{"compound": "GeMn₂SnSr₂", "space_group": "Imma", "method": "r²SCAN", "remark": "not the ground state", "calculated band-gap energy [eV]": 0.0}
{"compound": "As₄GaIn₃", "space_group": "P2/m", "system": "under 6 GPa pressure", "method": "HSEsol", "calculated band-gap energy [eV]": 0.0, "experiment": "In0.75Ga0.25As (alloy, F-43m) at ambient pressure: band gap = 0.57 eV (12 K, band-to-band photoluminescence peak)"}
{"compound": "fergusonite LuNbO₄", "space_group": "C2/c", "system": "uniaxial strain ε = +0.8% along [100]", "method": "PBEsol", "calculated band-gap energy [eV]": 3.6}
{"compound": "CMoN₃Ti₃", "space_group": "Pmm2", "method": "AM05", "calculated band-gap energy [eV]": 0.0}
{"compound": "AgAuIn2", "space_group": "P4/mmm", "system": "at 10 GPa", "method": "r2SCAN+SOC", "calculated band-gap energy [eV]": 0.0}
{"compound": "FeSi-type RuSi", "system": "ε_biax = +2.25% in the (001) plane, all other strains zero", "method": "PBEsol", "remark": "doubtful: the gap is so narrow that the bands may be crossed or inverted", "calculated band-gap energy [eV]": 0.1, "experiment": "unstrained RuSi (P213): band gap = 0.26 eV (electrical transport)"}
{"compound": "In4Al2AsSb5", "space_group": "P3m1", "system": "+1% biaxial strain in the (0001) plane", "method": "HISS", "calculated band-gap energy [eV]": 0.5}
{"compound": "B₂NP", "space_group": "I4̄2d", "method": "M06-SX", "calculated band-gap energy [eV]": 3.4}
{"compound": "Cs₂H₄Pd", "space_group": "P4₂/mnm", "system": "uniaxial strain ε = +1.2% along [001]", "method": "optPBE-vdW", "calculated band-gap energy [eV]": 2.8}
{"compound": "VF2Cl2", "space_group": "P2/c", "method": "LDA+U", "calculated band-gap energy [eV]": 1.3}
{"compound": "AgInTe2", "space_group": "I-42d", "method": "GW (G₀W₀@HSE06)", "calculated band-gap energy [eV]": 1.1, "experiment": "band gap = 0.96 eV"}
{"compound": "AlB₃N₄", "space_group": "Cm", "system": "uniaxial strain ε = +0.8% along [100]", "method": "HSE06", "calculated band-gap energy [eV]": 3.9}
{"compound": "MgO₂Zn", "space_group": "P4/nmm", "system": "m/n superlattice, m = 2, n = 2", "method": "PBEsol", "calculated band-gap energy [eV]": 1.9, "experiment": "Mg0.5Zn0.5O (alloy): band gap = 4.5 eV (film, metastable solid solution)"}
{"compound": "Br₂Sn", "space_group": "C2/m", "method": "HSE06", "calculated band-gap energy [eV]": 2.5, "experiment": "Br2Sn (Pnma): band gap = 3.5 eV (single crystal, 300 K, optical absorption)"}
{"compound": "CsAlS2", "space_group": "Ama2", "method": "TPSSh", "calculated band-gap energy [eV]": 4.4}
{"compound": "Ba₃Mg₄Sr", "space_group": "Im3̄m", "method": "HSE06", "calculated band-gap energy [eV]": 0.0}
{"compound": "γ′-Co₃Ta", "system": "(001)-plane biaxial strain: +0.75%", "method": "HSE06", "calculated band-gap energy [eV]": 0.0}
{"compound": "Al₂Ca₃Se₆", "space_group": "R3", "method": "HSE06", "calculated band-gap energy [eV]": 2.5}
{"compound": "Mo₃S₂Se₃Te", "space_group": "Cm", "method": "HSE06+D3(BJ)", "calculated band-gap energy [eV]": 1.3}
{"compound": "Al₂GeLi₂Si", "space_group": "P4̄m2", "method": "PBE0", "calculated band-gap energy [eV]": 0.9}
{"compound": "Ca2HgPb", "space_group": "Fm-3m", "method": "HISS+SOC", "remark": "doubtful: the gap is so narrow that the bands may be crossed or inverted", "calculated band-gap energy [eV]": 0.1}
{"compound": "CdF₆He₂Sn", "space_group": "Fm3̄m", "method": "DSH", "calculated band-gap energy [eV]": 10.3}
{"compound": "Al₃Cu₄Ga", "space_group": "P4/mmm", "method": "HSE06", "calculated band-gap energy [eV]": 0.0}
{"compound": "BaO₇Te₂Zn", "space_group": "Ama2", "method": "HSE06", "calculated band-gap energy [eV]": 3.7}
{"compound": "Al₄Cu₃Ru", "space_group": "Cmmm", "method": "HSE12s+SOC", "calculated band-gap energy [eV]": 0.0}
{"compound": "kusachiite (Bi₂CuO₄)", "method": "r²SCAN", "remark": "not the ground state", "calculated band-gap energy [eV]": 0.7, "experiment": "optical gap = 1.76 eV (UV-vis absorption edge)"}
{"compound": "ScAsS3Se", "space_group": "P1", "method": "DD-RSH-CAM", "calculated band-gap energy [eV]": 2.3}
{"compound": "LiMgPtAs", "space_group": "F-43m", "method": "HSE06", "calculated band-gap energy [eV]": 0.0}
{"compound": "Mg₃STe₃Zn", "space_group": "R3m", "system": "at the lattice parameters of Cd₃ZnSTe₃", "method": "TASK", "calculated band-gap energy [eV]": 2.9}
{"compound": "MoRu₆Ti", "space_group": "P4/mmm", "method": "PBEsol", "calculated band-gap energy [eV]": 0.0}
{"compound": "CdMg₂O₅Zn₂", "space_group": "R3m", "method": "HSE06", "calculated band-gap energy [eV]": 2.2}
{"compound": "MgIn2GeN4", "space_group": "I-4", "method": "DD-r2SCANH", "calculated band-gap energy [eV]": 2.2}